Computed values

Crystal & Symmetry & System & Method & Remark & Result & observed \\
\hline
rock-salt LuBi & Fm-3m & +1.6% uniaxial strain along [111], other dimensions held & WC & - & density of states within about 0.2 eV of the Fermi level 0.151 states/eV per atom; mean Fermi velocity 7.653 10⁵ m/s; energy relative to the unstrained cell 2.210 meV/atom; uniaxial stress, positive in tension 1.472 GPa & - \\
SrMgS$_2$ & P4/mmm & - & MACE-MPA-0 (machine-learned potential) & - & formation energy -1.60 eV per atom & - \\
Sn$_2$PbSiO$_8$ & P2 & - & r2SCAN & - & density 7.461 g/cm³; mean distance to the nearest neighbour 1.905 Å; lattice constant a 4.615 Å; lattice constant b 5.656 Å; lattice constant c 5.123 Å; β of the conventional cell 91.01 ° & - \\
BaSrZrSnO6 & F-43m & -1.2% biaxial strain in the (001) plane & LDA & - & calculated band gap 4.44 eV & - \\
Zr2Ti3N5 & C2/m & - & SevenNet-l3i5 (machine-learned potential) & - & bulk modulus 244 GPa & - \\
IrRhAg$_6$ & P$\bar{6}$m2 & - & vdW-DF-cx & - & density of states within about 0.2 eV of the Fermi level 0.888 states/eV per atom & - \\
Sn$_2$HfGeAs$_4$ & Cm & - & r2SCAN & - & formation energy -0.06 eV per atom & - \\
Cs$_2$Sc$_2$SO$_3$ & R$\bar{3}$m & - & PW91 & - & formation energy -2.51 eV per atom & - \\
WMoO6 & P4/mmm & - & PET-MAD-S 1.6 (machine-learned potential) & without LO-TO splitting & highest zone-center phonon frequency 890 cm⁻¹ & - \\
Al5P4As & I-4m2 & - & PBE & - & density 2.593 g/cm³; mean distance to the nearest neighbour 2.397 Å; lattice constant a 3.925 Å; lattice constant c 27.74 Å; mean distance from the Al site to its 4 nearest neighbours 2.403 Å & - \\
Fe$_2$CoPtNi$_4$ & Pmmm & - & EAM (force field) & - & volume 11.3 Å³ per atom & - \\
ordered Hf$_{0.5}$Zr$_{0.5}$O$_2$ & P$\bar{4}$m2 & uniaxially strained by +3.6% along [001], zero transverse strain & PBEsol & - & calculated band gap 4.31 eV & - \\
ordered Hg$_{0.5}$Mg$_{0.5}$S & P6$_3$mc & - & PBEsol & - & formation energy -0.78 eV per atom & - \\
InGa3Se2S2 & P3m1 & at 4.5 GPa & SevenNet-0+D3(BJ) (machine-learned potential) & - & volume 21.9 Å³ per atom & - \\
GeSi$_4$C$_4$Sn & P3m1 & - & SevenNet-0 (machine-learned potential) & - & elastic constant C44 50.22 GPa & - \\
GeSi$_2$N$_4$ & R3m & +3.6% biaxial strain parallel to (11$\bar{2}$0), zero out-of-plane strain & LDA & - & mean distance to the nearest neighbour 1.876 Å; shortest distance from N to its first shell of neighbours 1.811 Å; longest distance from N to its first shell of neighbours 2.016 Å & - \\
ordered CdS$_{0.5}$Se$_{0.5}$ & P3m1 & - & PBEsol & - & calculated smallest direct gap 0.660 eV & - \\
ordered In$_{0.5}$Ga$_{0.5}$S & P$\bar{6}$m2 & - & PBE+D3(BJ) & without LO-TO splitting & highest zone-center phonon frequency 332 cm⁻¹ & - \\
W$_3$MoS$_2$Se$_6$ & Pm & uniaxial strain ∥ [010]: +4.5% & HSE06@PBE & - & calculated band gap 1.19 eV & - \\
ordered Mo$_3$Ga$_{0.5}$Al$_{0.5}$ & Pm$\bar{3}$ & - & MACE-MPA-0 (machine-learned potential) & - & shear modulus (Hill average) 105.1 GPa; Young's modulus (Hill average) 279.3 GPa; elastic constant C11 459.0 GPa; elastic constant C12 178.6 GPa; elastic constant C44 86.53 GPa; Poisson's ratio (Hill average) 0.329 & - \\
defect chalcopyrite ZnGa$_2$S$_4$ & - & (001) biaxial strain, ε = -2% & r2SCAN & - & calculated band gap 2.97 eV & - \\
HfNbSn2S8 & Cm & +1% biaxial strain in the (100) plane, other dimensions held & PBE+D3(BJ) & - & density of states within about 0.4 eV of the Fermi level 0.217 states/eV per atom; energy relative to the unstrained cell 1.720 meV/atom; mean in-plane stress, positive in tension 1.434 GPa & - \\
TiV$_2$NbO$_8$ & Pmmm & - & PBE & - & lattice constant a 2.956 Å; lattice constant b 6.574 Å; lattice constant c 6.636 Å; density 4.772 g/cm³; mean distance to the nearest neighbour 1.973 Å & - \\
WC-type VC & - & (0001) biaxial strain, ε = +1% & PBE & - & net magnetic moment 0.30 μB per atom & - \\
Y$_2$AgGa & P4/mmm & - & PBE & - & bulk modulus 66 GPa & - \\
rhombohedral BaTiO3 & R3m & - & LDA & doubtful: it includes the strain energy of another functional's geometry & energy relative to the P4mm structure -0.15 meV/atom & - \\
cubic CsMnF$_3$ & - & - & PBEsol & not the ground state & largest spin moment on one atom 4.469 μB & ordered moment 4.77 μB (for Mn, 10 K, neutron powder diffraction) \\
CoPtCu & P3m1 & (0001) biaxial strain, ε = -0.8% & PBEsol & - & strain normal to the (0001) plane 0.622 % & - \\
CuFe$_7$C$_2$ & P4/mmm & (001) biaxial strain, ε = -1% & LDA & - & volume 9.8 Å³ per atom & - \\
ordered InP$_{0.5}$As$_{0.5}$ & P$\bar{4}$m2 & (001) biaxial strain, ε = +1.2% & PET-MAD-S 1.6+D3(BJ) (machine-learned potential) & - & volume 26.9 Å³ per atom & - \\
Cr$_3$MnAs$_4$ & P2/m & - & PBEsol & - & mean distance from the Mn site to its 8 nearest neighbours 2.536 Å & - \\
SiC & P$\bar{6}$m2 & - & vdW-DF-cx & - & formation energy 0.36 eV per atom & SiC (β, cubic, F-43m): formation enthalpy -65.3 kJ/mol (298 K) \\